First-principles data

CsCl-type MgSc (ε_[110] = -1.6%, uniaxial) was studied in PET-MAD-S 1.6 (machine-learned potential), where its volume equals 23.2 Å^3/atom.
TiW4 (R-3m) was studied in PET-OMat-S (machine-learned potential), where its elastic stiffness coefficient c44 equals 92.81 GPa.
Within GGA-PBE, Cu2ClBr (P3m1) (+1.6% equibiaxial strain in (0001), other strain components zero) is found to have a conduction-band effective mass of 0.17 m_0.
Within PBE+D3(BJ), AgInCl4 (C2/m) is found to have a mass per unit volume of 4.020 g/cm³, an average nearest-neighbor distance of 2.563 Å, an a-axis lattice constant of 11.84 Å, a unit cell dimension b of 3.819 Å and a c-axis lattice parameter of 6.815 Å.
MgZnSe2 (R3m) was studied in r²SCAN, where its volume equals 24.4 Å^3/atom.
Within MACE-MPA-0 (machine-learned potential), HfZrN (Cmmm) (under 16 GPa) is found to have a volume of 14.8 Å^3/atom.
Within GGA-PBEsol, Lu2GaAlO6 (Cm) is found to have a volume of 11.7 Å^3/atom.
CdZn3O4 (P-43m) was studied in GGA-PBE, where its calculated smallest valence-to-conduction band gap at the same k-point equals 0.347 eV. When CdZn3O4 (alloy, P63mc) is measured, the band gap is 2.46 eV (film, near-band-edge luminescence).
Within r²SCAN+D4, K5Cl4Br (R-3m) (remark: doubtful: it includes the strain energy of another functional's geometry) is found to have a formation enthalpy of -2.22 eV atom⁻¹.
Within PBE+U, Sr2LaFe4O8 (Cmmm) is found to have a volume of 14.4 Å^3/atom.
Within rSCAN, Ge2SbGaTe5 (P3m1) is found to have a DOS within ~0.2 eV of E_F of 0.248 states/eV per atom.
La2TiFeO6 (P4/mmm) was studied in GGA-PBEsol, where its formation enthalpy equals -2.95 eV atom⁻¹.
AgCuAl2 (Pmm2) was studied in PET-MAD-S 1.6 (machine-learned potential) (remark: without LO-TO splitting), where its highest Γ-point phonon frequency equals 320 cm^-1.
GeSi2N4 (Pm) was studied in PBE0@PBE, where its calculated band gap equals 5.74 eV.
Within GGA-PBEsol, MnFeCo (P3m1) (+1.6% uniaxial strain along [11-20]) (remark: doubtful) is found to have a volume of 10.2 Å^3/atom.
In3GaS4 (Cmmm) was studied in GGA-PBEsol, where its formation enthalpy equals -0.46 eV atom⁻¹.
Within GGA-PBEsol, Ge2STe (Cm) (ε_[100] = +1.2%, uniaxial) (remark: doubtful) is found to have a m_h* (harmonic average over directions) of 0.084 m_0.
ZrGeO4 (I-4m2) was studied in rigid-ion Morse (force field) (remark: doubtful: it relaxed to a cell whose proportions differ from the given one's by over 8%), where its volume equals 12.3 Å^3/atom. Experiment gives ZrGeO4 (I41/a) a volume of 10.41 Å³/atom (diffraction).
TiGeSi (F222) (ε_[100] = -1.5%, uniaxial) was studied in GGA-PBE, where its DOS within ~0.2 eV of E_F equals 0.373 states/eV per atom.
Within PET-OMat-S (machine-learned potential), Fe6GaSn (P-6m2) (under 5 GPa) is found to have a volume of 12.5 Å^3/atom.
W (tungsten) was studied in LDA (VWN)+SOC, where its DOS within ~0.2 eV of E_F equals 0.452 states/eV per atom and its ⟨v_F⟩ equals 7.945 10⁵ m/s.
Within vdW-DF-C09, SnPb2CGe2 (P3m1) is found to have a DOS within ~0.2 eV of E_F of 0.379 states/eV per atom.
Within vdW-DF-C09, FeCoB2 (P21/m) is found to have a calculated band gap of 0.00 eV.
A 2D sheet of AlVTe4 was studied in GGA-PBE, where its work function Φ equals 4.89 eV.